Simulation summary

The Al_i (q = 0) defect in tetragonal lithium aluminate (P4_12_12) (32-atom cell, chemical potentials of the pure elements) was studied in BLYP (remark: doubtful: it includes the strain energy of another functional's geometry), where its formation enthalpy equals 5.40 eV.
rhombohedral antimony telluride (R-3m) was studied in PBE+D3(BJ), where its volume equals 31.2 Å³/atom. As measured, it has a volume of 31.24 Å³/atom (diffraction).
orthorhombic Ti2WMoSi4 (Pmm2) was studied in DFT (PBE), where its D(E) averaged from about 0.4 eV below to about 0.4 eV above E_F equals 0.446 states/eV per atom.
Within DFT (PBEsol), the (100) surface plane of tetragonal zirconia (P4_2/nmc) (film 7.2 angstroms in thickness) is found to have an ionization potential of 5.91 eV.
Within AM05, the (010) surface plane of orthorhombic GaAl2PAs2 (Imm2) (film 6.0 angstroms in thickness) is found to have a CBM depth below vacuum of 4.79 eV.
Within SevenNet-0 (machine-learned potential), a neutral Te-on-Bi antisite in a sheet of BiSbSeTe2 (20-atom cell, from the pure elements) is found to have a formation enthalpy of 0.85 eV.
The (11-20) surface plane of rhombohedral HfZrCN (R3m) (film 6.5 angstroms in thickness) was studied in DFT (r2SCAN), where its calculated energy band gap equals 0.00 eV.
A nanosheet of Pb3BrCl5 was studied in DFT (PBEsol), where its CBM depth below vacuum equals 4.50 eV.
Within DFT (r2SCAN), Hf2Ti3MoN6 (Cm) is found to have an E_f of -1.65 eV per atom.
Within LAK, the Sb_Se defect in tetragonal iron selenide (P4/nmm) (Sb doping level: 12.5%) (remark: doubtful) is found to have a D(E) averaged from about 0.4 eV below to about 0.4 eV above E_F of 0.833 states/eV per atom.
Within PBE+D3(BJ), a nanosheet of monoclinic Sn2PtS4Se2 (C2/m) (1L) is found to have an E_f of -0.40 eV per atom.
triclinic MgZn3Si4N8 (P1) was studied in BLYP, where its average electron effective mass equals 0.32 mₑ.